When a nanosheet of ordered TiSe0.25S1.75 (uniaxial strain of +1.5% parallel to the shortest primitive vector, no Poisson relaxation) is calculated with GGA-PBE (remark: doubtful: the cells may differ in a second way, such as a distortion that only some of them made, so their differences needn't come from the stated change), the IP is 5.65 eV.
We ran HSE06@PBE on PtSn2S5Se (No. 8) (under biaxial strain of +3% in the (100) plane) and found that its computed direct band gap is 1.636 eV.
When ordered Hf0.5Zr0.5GeO4 (No. 82) (under biaxial strain of -1.5% in the (001) plane) is calculated with GGA-PBE, the length of lattice vector a is 4.838 Å, the cell parameter along the c axis is 10.79 Å, the ρ_calc is 7.140 g/cm3, the average nearest-neighbor distance ⟨dNN⟩ is 1.848 Å, the shortest O–neighbor distance in the first coordination shell is 1.793 Å and the largest O–ligand distance in the first coordination shell is 1.795 Å.
When ZrMnO3 (No. 148) (-0.8% [1-100] uniaxial strain) is calculated with GGA-PBEsol (remark: doubtful), the hole conductivity effective mass (directional harmonic mean) is 4.989 m_e.
When AlBNP (P-6m2) (-1.6% biaxial strain in the (0001) plane) is calculated with PBE+D3(BJ), the lowest zone-center optical phonon frequency (negative if imaginary) is 52.09 cm⁻¹.
We ran HSE06@PBE on ordered Cd0.5Zn0.5S (No. 156) (under biaxial strain of +2% in the (10-10) plane) and found that its computed direct band gap is 2.128 eV.
Experimentally, AlSb (F-43m) has a smallest direct gap of 2.22 eV. We ran r2SCAN meta-GGA on wurtzite aluminium antimonide (No. 186) and found that its computed direct band gap is 1.307 eV.
We ran GGA-PBEsol on CrTaN2 (No. 156) (AFM, alternating (0001) planes) and found that its density of electronic states g(E) within roughly 0.4 eV on either side of the Fermi level is 0.571 states/eV per atom, its maximum site-projected spin moment is 1.395 μB and its energy relative to the FM-initialized state is 11.27 meV per Cr atom.
We ran GGA-PBEsol on GeSiCSn (Pmn21) (-1.5% uniaxial strain along [100]) and found that its cell volume per atom is 16.6 Å^3/atom.
When Ru3Ni (Pmmm) (-1% biaxial strain in the (001) plane) is calculated with GGA-PBE, the density of electronic states g(E) within roughly 0.2 eV on either side of the Fermi level is 1.214 states/eV per atom, the Fermi velocity averaged over the Fermi surface is 3.769 10⁵ m/s, the energy difference ΔE with respect to the unstrained lattice is 4.748 meV per atom and the mean in-plane stress (negative in compression) is -5.838 GPa.
We ran GGA-PBEsol on ZrPbSe3 (No. 194) (keeping the BaZrSe3 lattice) and found that its computed VBM–CBM gap is 0.00 eV.
We ran DFT-LDA on chromium(III) nitride (No. 194) and found that its density of electronic states g(E) within roughly 0.2 eV on either side of the Fermi level is 0.705 states/eV per atom.